Calculations on HfTa2Zn3 (P4/mmm) with DFT-r2SCAN (remark: doubtful: the cell is unstable against strain in DFT) yield an elastic tensor component C11 of 117.8 GPa, an elastic tensor component C12 of 203.9 GPa, an elastic tensor component C13 of 123.5 GPa, an elastic tensor component C33 of 224.5 GPa and an elastic tensor component C44 of 80.26 GPa.
Calculations on Ga4AlBAs6 (P3m1) (+1% biaxial strain in the (11-20) plane) with vdW-DF2 yield an E(ε) − E(0) of 1.644 meV atom⁻¹ and a mean biaxial stress (tension positive) of 1.102 GPa.
Calculations on monoclinic Co1 In1 (#12) with DFT-HSE06 yield a calculated band gap E_g of 0.0 eV.
Calculations on tetragonal Cd1 K2 Si1 Te4 (#121) with DFT-PBEsol yield a calculated direct gap E_g,dir of 0.981 eV.
With WC, we obtain for monoclinic Ca2 In1 Ir1 O6 (#12) (remark: doubtful: it includes the strain energy of another functional's geometry) a formation enthalpy of -1.9 eV atom⁻¹.
With DFT-r2SCAN, we obtain for cubic palladium monotelluride (#225) (biaxial ε_∥ = +1.5%, (001) plane) a cell volume per atom of 22 Å^3/atom. Experimentally, unstrained PdTe (P63/mmc) has a volume of 21.17 Å³/atom (diffraction).
With PET-OMat-S (machine-learned potential), we obtain for tetragonal Hf4 Ir3 Mo1 (#139) a Voigt–Reuss–Hill shear modulus of 72.39 GPa, an E_VRH of 193.6 GPa, an elastic tensor component C11 of 301.5 GPa, an elastic tensor component C12 of 144.6 GPa, an elastic tensor component C13 of 141.8 GPa and an elastic tensor component C33 of 322.5 GPa.
With LAK, we obtain for tetragonal Au4 Ti1 (#87) (remark: doubtful: it includes the strain energy of another functional's geometry) a formation enthalpy of -0.2 eV atom⁻¹.